Simulation summary

When C16H4Cl4N4 (P-1) (at 2 GPa) is calculated with r2SCAN+D3(BJ), the calculated energy band gap is 1.64 eV.
When Au3Mg (Cmcm) is measured, the volume is 16.92 Å³/atom (diffraction). When Au3Mg (I4/mmm) is calculated with DFT (PBEsol), the cell volume per atom is 16.9 Å³/atom.